DFT results

According to PET-OMat-S (machine-learned potential), BiGa2Al3As6 (P3m1) (remark: without LO-TO splitting) has a maximum zone-center phonon frequency (no LO-TO splitting) of 347 cm-1. At the MEAM (force field) level, Mn (R3̄m) (under an applied pressure of 15 GPa) (remark: without LO-TO splitting) shows a maximum zone-center phonon frequency (no LO-TO splitting) of 256 cm-1. At the DFT-PBEsol level, Pb2CdSn2S5 (R-3m) (-0.75% biaxial strain in the (0001) plane) (remark: without LO-TO splitting) shows a maximum zone-center phonon frequency (no LO-TO splitting) of 240 cm-1. According to DFT-r2SCAN, Al3 Co1 Ni1 Pt1 (P4mm) (remark: without LO-TO splitting) has a maximum zone-center phonon frequency (no LO-TO splitting) of 376 cm-1. According to DFT-r2SCAN, Se2 Sn1 Ta1 (P6̄m2) (-2.25% uniaxial strain parallel to [11̄00]) (remark: without LO-TO splitting) has a maximum zone-center phonon frequency (no LO-TO splitting) of 282 cm-1. According to PET-OMat-S (machine-learned potential), Au2 Lu1 Rh1 (P4/mmm) (lattice fixed to that of ScRhAu₂) (remark: without LO-TO splitting) has a maximum zone-center phonon frequency (no LO-TO splitting) of 176 cm-1. According to DFT-PBEsol, Ag2 O6 P1 V1 (C2/m) (remark: without LO-TO splitting) has a maximum zone-center phonon frequency (no LO-TO splitting) of 1033 cm-1. At the DFT-r2SCAN level, Ru2 V1 Zn1 (P4/mmm) (under an applied pressure of 16 GPa) (remark: without LO-TO splitting) shows a maximum zone-center phonon frequency (no LO-TO splitting) of 297 cm-1. At the DFT-r2SCAN level, Hf1 In3 N3 Zr5 (Cm) (remark: without LO-TO splitting) shows a maximum zone-center phonon frequency (no LO-TO splitting) of 507 cm-1. At the DFT-PBEsol level, Cu1 Ga1 Hg2 Te4 (I4̄) (remark: without LO-TO splitting) shows a maximum zone-center phonon frequency (no LO-TO splitting) of 202 cm-1. According to DFT-r2SCAN, Cs1 Rb1 S4 Sc2 (P6̄m2) (remark: without LO-TO splitting) has a maximum zone-center phonon frequency (no LO-TO splitting) of 366 cm-1. At the PET-OMat-S (machine-learned potential) level, Fe5 Ga1 (C2/m) (+0.8% uniaxial strain parallel to [010]) (remark: without LO-TO splitting) shows a maximum zone-center phonon frequency (no LO-TO splitting) of 309 cm-1. At the DFT-PBEsol level, Be2 Hg1 Mg1 Se4 (I4̄) (remark: without LO-TO splitting) shows a maximum zone-center phonon frequency (no LO-TO splitting) of 508 cm-1. According to DFT-PBEsol, S1 Zr2 (P3̄m1) (remark: without LO-TO splitting) has a maximum zone-center phonon frequency (no LO-TO splitting) of 376 cm-1. According to DFT-PBEsol, Cd2Hg2Se3Te (P3m1) (remark: without LO-TO splitting) has a maximum zone-center phonon frequency (no LO-TO splitting) of 187 cm-1. At the vdW-DF3-opt1 level, MgCu3B (Pm-3m) (remark: without LO-TO splitting) shows a maximum zone-center phonon frequency (no LO-TO splitting) of 642 cm-1. According to rVV10, Ge2 Se3 Sn2 Te1 (Pm) (+4.5% [010] uniaxial strain, lateral dimensions fixed) (remark: without LO-TO splitting) has a maximum zone-center phonon frequency (no LO-TO splitting) of 191 cm-1. At the DFT-r2SCAN level, HfZr2SiO8 (I-42m) (at 15 GPa) (remark: without LO-TO splitting) shows a maximum zone-center phonon frequency (no LO-TO splitting) of 899 cm-1. According to DFT-PBEsol, N3 O1 S2 Y6 (C2/m) (remark: without LO-TO splitting) has a maximum zone-center phonon frequency (no LO-TO splitting) of 442 cm-1. According to revPBE0, Ag2Ga2S3Te (C2) (+1.5% biaxial strain in the (010) plane) (remark: without LO-TO splitting) has a maximum zone-center phonon frequency (no LO-TO splitting) of 336 cm-1. According to DFT-HSE06, Hg1 Li2 S3 Se1 Si1 (Cm) (remark: without LO-TO splitting) has a maximum zone-center phonon frequency (no LO-TO splitting) of 530 cm-1. According to DFT-PBEsol, TaSi2 (Fddd) (+4.5% shear strain between [100] and [001]) (remark: without LO-TO splitting) has a maximum zone-center phonon frequency (no LO-TO splitting) of 431 cm-1. At the PET-OMAD-S (machine-learned potential) level, Cl4 Cs1 In1 K2 (P2/m) (lattice fixed to that of RbK₂InCl₄) (remark: without LO-TO splitting) shows a maximum zone-center phonon frequency (no LO-TO splitting) of 166 cm-1. According to HSE06+D3(BJ), Al4 S3 Se3 (Cm) (+1% [001] uniaxial strain, lateral dimensions fixed) (remark: without LO-TO splitting) has a maximum zone-center phonon frequency (no LO-TO splitting) of 524 cm-1. At the DFT-r2SCAN level, α-GeTe (R3m) (-0.5% uniaxial strain parallel to [11̄00]) (remark: without LO-TO splitting) shows a maximum zone-center phonon frequency (no LO-TO splitting) of 159 cm-1. In experiments on unstrained GeTe (rhombohedral, R3m), the highest zone-centre phonon is 122 cm⁻¹ (A1 mode, Raman). At the DFT-PBEsol level, La4NiGa3 (Pmm2) (remark: without LO-TO splitting) shows a maximum zone-center phonon frequency (no LO-TO splitting) of 210 cm-1. At the DFT-PBEsol level, wurtzite CdO (P63mc) (+2% uniaxial strain along [1-100]) (remark: without LO-TO splitting) shows a maximum zone-center phonon frequency (no LO-TO splitting) of 424 cm-1. In the lab, unstrained CdO (rocksalt, Fm-3m) shows a highest zone-centre phonon of 262 cm⁻¹ (infrared measurements). At the r2SCAN+D4 level, CsCl-type KH (Pm-3m) (-1.2% biaxial strain in the (001) plane) (remark: without LO-TO splitting) shows a maximum zone-center phonon frequency (no LO-TO splitting) of 474 cm-1. According to r2SCAN+D3(BJ), HfAs2O6F2 (P-3m1) (on the lattice of HfP2O6F2) (remark: doubtful: two programs disagree under rVV10; without LO-TO splitting) has a maximum zone-center phonon frequency (no LO-TO splitting) of 1099 cm-1. According to DFT-PBEsol, Co2 Pd1 Pt5 (I4/mmm) (+1.2% uniaxial strain parallel to [001]) (remark: without LO-TO splitting) has a maximum zone-center phonon frequency (no LO-TO splitting) of 241 cm-1. At the DFT (LDA) level, As1 Br1 S1 (P1̄) (remark: without LO-TO splitting) shows a maximum zone-center phonon frequency (no LO-TO splitting) of 335 cm-1. According to BEEF-vdW, tetragonal rutile VO₂ (remark: without LO-TO splitting) has a maximum zone-center phonon frequency (no LO-TO splitting) of 654 cm-1. Measurements on VO2 (low-temperature phase, P21/c) find a highest zone-centre phonon of 710 cm⁻¹ (infrared-active, E perpendicular to a_m, infrared spectroscopy).